Formula	Symmetry	Case	Method	V/N [Å3/atom]	expt.
Al₃CoHf₂	P6₃/mmc	-	GGA-PBE	16.2	-
GaP (gallium phosphide)	R3̄m	+0.75% (0001) biaxial strain	GGA-PBEsol	20.4	unstrained GaP (F-43m): volume 20.24 Å³/atom (diffraction)
Pt₃NiGeSi₃	Pm	-1.2% (010) biaxial strain	GGA-PBE	14.8	-
PtIrCoRuSi₈	Pmm2	+2.4% (001) biaxial strain	r²SCAN	14.9	-
Ni₃IrSi₈	R3̄m	-2.4% (0001) biaxial strain	GGA-PBE	13.7	-
PbSb2O6-type SrSb2O6	P-31m	+3% biaxial strain in the (0001) plane	PBE+D3(BJ)	15.4	unstrained SrSb2O6 (P-31m): volume 14.35 Å³/atom (294 K, diffraction)
CoMn	P6̄m2	-	PET-MAD-S 1.6 (machine-learned potential)	10.2	-
MoSi2-type AlAu₂	-	-	MS2	16.0	-
AlGa₂InP₄	Cm	-1% (010) biaxial strain	GGA-PBE	21.8	-
perovskite potassium zinc fluoride	Pm3̄m	uniaxial strain ∥ [001]: -1.5%	GGA-PBE	13.9	unstrained KZnF3 (Pm-3m): volume 13.29 Å³/atom (diffraction)
TiHfSr₂O₆	Pmm2	-	GGA-PBEsol	13.0	-
Ru₂NbTi	Fm3̄m	10 GPa	SevenNet-0 (machine-learned potential)	14.8	-
Cd₂PbSeTe₂	Imm2	-	SevenNet-0 (machine-learned potential)	37.5	-
Hf₂SrBaO₆	P4/mmm	uniaxial strain ∥ [001]: +1%	GGA-PBE	14.5	-
TaPb₂ScO₆	Amm2	uniaxial strain ∥ [001]: +1%	WC	13.6	-
GeSiN₂O	Cm	uniaxial strain ∥ [010]: +3%	MACE-MPA-0 (machine-learned potential)	13.3	-
Cr₂F₅ (chromium(II,III) fluoride)	C2/c	-	GGA-PBE	13.4	volume 12.85 Å³/atom (diffraction)
Cd2ZnS2Se	Imm2	-	PET-OMat-S (machine-learned potential)	25.2	-
NbV₂TiO₈	Pm	-2% (010) biaxial strain	PET-OMat-S (machine-learned potential)	17.3	-
Si₂CGe	P3m1	uniaxial strain ∥ [0001]: -1.2%	GFN1-xTB (tight binding)	16.5	-
Sr2CoWS6	Fm-3m	at 8 GPa	GGA-PBE	19.1	-
SnHfS₂Se₂	P3m1	-	PET-OMat-S+D3(BJ) (machine-learned potential)	23.7	-
Zr₂GeSiO₈	I4̄	-3% (001) biaxial strain	GGA-PBEsol	9.7	-
MoHfO₅	Pmn2₁	uniaxial strain ∥ [010]: +1.2%	SevenNet-l3i5+D3(BJ) (machine-learned potential)	14.6	-